Simulation summary

Formula; Space group; Case; Functional; Computed E_gap [eV]; measured
MgTe; F-43m; +2% uniaxial strain along [110], other dimensions held; AM05; 2.32; unstrained MgTe (F-43m): band gap = 3.6 eV